Simulation summary

Be₄I₅Br₃ [P1, no. 1], biaxial ε∥ = -1%, (001) plane by HSE06@PBE -> computed band-gap energy 5.31 eV
Li₄NH (lithium nitride hydride) [I4₁/a, no. 88] by DFT-LDA -> computed band-gap energy 1.94 eV
AlB₃N₄ [Imm2, no. 44], P = 2 GPa by HSE06@PBE -> computed band-gap energy 3.62 eV
B2 ScAl [Pm3̄m, no. 221], biaxial ε∥ = +1.5%, (111) plane by DFT (PBEsol) -> computed band-gap energy 0.00 eV
pyrophanite (MnTiO3) [R-3] by HSE06 hybrid DFT -> computed band-gap energy 3.05 eV
CdI2-type tin diselenide by HSE06@PBE -> computed band-gap energy 0.92 eV [measured: band gap = 1.02 eV]
anatase TiO2 [I41/amd] by vdW-DF2 -> computed band-gap energy 1.96 eV [measured: band gap = 3.4 eV]
Bi₂Si₃O₉ [P6₃/m, no. 176] by PBE+D3 -> computed band-gap energy 3.23 eV
WMo₃S₈ [Cm, no. 8], -2% axial strain in the [010] direction by GFN1-xTB (tight binding) (remark: doubtful: it relaxed to a cell whose proportions differ from the given one's by over 8%) -> computed band-gap energy 1.35 eV
TiPtSi2 [Pm] by optB88-vdW -> computed band-gap energy 0.00 eV
GaAl2PAs2 [I-4m2], +2% biaxial strain in the (001) plane by GW (G₀W₀@PBE) -> computed band-gap energy 1.79 eV
Zn₂SnGeN₄ [Pc, no. 7] by HSE06@PBE -> computed band-gap energy 1.88 eV
SiH [P3̄m1, no. 164], biaxial ε∥ = -3%, (0001) plane by HSE06@PBE -> computed band-gap energy 2.63 eV
BiTeCl (bismuth tellurochloride) [P6₃mc, no. 186], +0.75% axial strain in the [0001] direction by HSEsol -> computed band-gap energy 1.74 eV [measured: unstrained BiTeCl (polar hexagonal layered, P63mc): band gap = 0.7 eV (optical spectroscopy)]
10H-silicon carbide [P3m1, no. 156], -1% axial strain in the [0001] direction by PBE+D3(BJ) -> computed band-gap energy 1.97 eV [measured: unstrained SiC (hexagonal, P63mc): band gap = 3.0 eV (293 K)]
Ta₂WMoSe₈ [P3m1, no. 156], biaxial ε∥ = -3%, (0001) plane by PBE+D3(BJ) -> computed band-gap energy 0.00 eV
tetragonal potassium bifluoride, -1.5% axial strain in the [100] direction by HSE06@PBE -> computed band-gap energy 9.12 eV
InBAl₂P₄ [Pm, no. 6] by PBE0 -> computed band-gap energy 2.13 eV
Ge₃Si₃N₈ [Imm2, no. 44], biaxial ε∥ = +2.25%, (100) plane by HSE06@PBE -> computed band-gap energy 3.34 eV
Ni [Fm-3m], at 12 GPa by DFT-LDA -> computed band-gap energy 0.00 eV [measured: Ni (Fm-3m) at ambient pressure: band gap = 0 eV (a metal, no gap)]
Cd₂MgSeTe₂ [P3m1, no. 156] by WC -> computed band-gap energy 0.39 eV
InGa3S4 [P3m1] by r2SCAN+D3(BJ) -> computed band-gap energy 1.67 eV
Sc₂InAlGaN₅ [Cm, no. 8], biaxial ε∥ = +3%, (001) plane by DFT (PBE) -> computed band-gap energy 1.71 eV
NaTaO₃ (sodium tantalate) [R3̄, no. 148] by HSE06@PBE -> computed band-gap energy 6.51 eV [measured: NaTaO3 (phase not stated): band gap = 4.0 eV (powder, NiO-loaded photocatalyst)]
W2SSe3, sheet by SCAN -> computed band-gap energy 1.69 eV
Ti₂NbMoS₈ [C2/m, no. 12], biaxial ε∥ = +1%, (100) plane by GFN1-xTB (tight binding) -> computed band-gap energy 0.00 eV
AlYO3 [P3m1] by HSE06 hybrid DFT -> computed band-gap energy 4.22 eV
Rb₄HCl₃ [P4/mmm, no. 123], biaxial ε∥ = -1%, (100) plane by r2SCAN meta-GGA -> computed band-gap energy 3.81 eV
ZrTi₃Ge₄Si₄ [C2, no. 5], uniaxial strain ∥ [001]: +1%, transverse dimensions constant by DFT (PBEsol) -> computed band-gap energy 0.00 eV
HfTiSe₂Te₂, two-dimensional crystal, uniaxial strain εyy = +1.2%, y in-plane and ⊥ shortest lattice vector by DFT (PBEsol) -> computed band-gap energy 0.00 eV
Au₂BrI [R3m, no. 160] by B3LYP -> computed band-gap energy 0.74 eV
BaSrHf₂O₆ [P4/mmm, no. 123] by HSE06@PBE -> computed band-gap energy 5.40 eV